Simulation summary

Sr3LaNb3O12 [R3]
functional: HSE06
theoretical band gap: 4.7 eV

Sr$_{2}$Zn$_{2}$O$_{2}$SeS [P3m1, no. 156]
functional: HSE06
theoretical band gap: 3.1 eV

Bi$_{2}$AlS$_{4}$Br [C2/m, no. 12]
functional: HSE06
theoretical band gap: 2.5 eV

CrSeCl [P3m1]
functional: r2SCAN+rVV10
theoretical band gap: 1.8 eV

K$_{2}$CuNbS$_{4}$ [Fddd, no. 70]
functional: HSE06
theoretical band gap: 3.0 eV

Mg$_{2}$InSbO$_{6}$ [R3, no. 146]
functional: HSE06
theoretical band gap: 4.1 eV

ZnIn$_{5}$Se$_{8}$ [F$\bar{4}$3m, no. 216]
functional: r2SCAN+rVV10
theoretical band gap: 0.0 eV

C$_{15}$H$_{11}$F$_{2}$NO [P$\bar{1}$, no. 2]
functional: HSE06
theoretical band gap: 3.3 eV

NSe$_{2}$Cl$_{3}$ [P2$_{1}$/c, no. 14]
functional: r2SCAN+rVV10
theoretical band gap: 0.9 eV

Ca3Si2N2 [P21/m]
functional: HSE06
theoretical band gap: 0.0 eV

LiCr$_{2}$TaO$_{6}$ [R3, no. 146]
functional: HSE06
theoretical band gap: 4.4 eV

ordered Cs$_{1.5}$Li$_{0.5}$MgCl$_{4}$ [P$\bar{3}$m1, no. 164]
functional: HSE06
theoretical band gap: 6.6 eV

NiS$_{2}$ [Pnnm, no. 58]
functional: HSE06
theoretical band gap: 1.8 eV
measured: NiS2 (cubic pyrite, Pa-3): band gap = 0.5 eV (optical spectroscopy)

EuAl$_{2}$Si$_{2}$O$_{8}$ [P$\bar{3}$, no. 147]
functional: r²SCAN
theoretical band gap: 0.7 eV

TlBeGaCl$_{4}$ [P2$_{1}$/m, no. 11]
functional: HSE06
theoretical band gap: 3.9 eV

Cs2H6TeO6Cl2 [P21/c]
functional: r²SCAN
theoretical band gap: 4.3 eV

MgNiO$_{2}$ [P4/mmm, no. 123]
functional: HSE06
theoretical band gap: 4.7 eV

KBaBP$_{2}$O$_{8}$ [Cc, no. 9]
functional: HSE06
theoretical band gap: 7.2 eV

CuGeO$_{3}$ [C2/m, no. 12]
functional: HSE06
theoretical band gap: 3.9 eV
measured: CuGeO3 (orthorhombic chain germanate, Pmma): band gap = 3.5 eV (optical absorption)

InSiS3 [C2/m]
functional: r2SCAN+rVV10
theoretical band gap: 1.8 eV

ordered Rb$_{0.5}$Na$_{0.5}$CaCl$_{3}$ [R3, no. 146]
functional: HSE06
theoretical band gap: 6.7 eV

Cr$_{3}$TeI$_{6}$Cl [P3m1, no. 156]
functional: r2SCAN+U+rVV10
theoretical band gap: 1.1 eV

NaTlAgCl$_{3}$ [P2$_{1}$/m, no. 11]
functional: HSE06
theoretical band gap: 3.4 eV

ordered ReTe$_{1.5}$S$_{0.5}$ [P$\bar{1}$, no. 2]
functional: r2SCAN+rVV10
theoretical band gap: 0.6 eV

Mn5W(PO4)6 [P1]
functional: HSE06
theoretical band gap: 1.7 eV

LaBiSe [P4/nmm, no. 129]
functional: HSE06
theoretical band gap: 0.0 eV

CuSc2(P2O7)2 [P21/c]
functional: r2SCAN+U
theoretical band gap: 2.4 eV

MoMn2Co [Fm-3m]
functional: r²SCAN
theoretical band gap: 0.0 eV

cubic Rb$_{2}$SnBr$_{6}$
functional: HSE06
theoretical band gap: 2.2 eV

TiV$_{5}$Mo$_{4}$ [P4/mmm, no. 123]
functional: r²SCAN
theoretical band gap: 0.0 eV

NaYGe$_{2}$O$_{6}$ [C2/c, no. 15]
functional: r²SCAN
theoretical band gap: 4.3 eV

RbHCl [P21/c]
functional: HSE06
theoretical band gap: 6.6 eV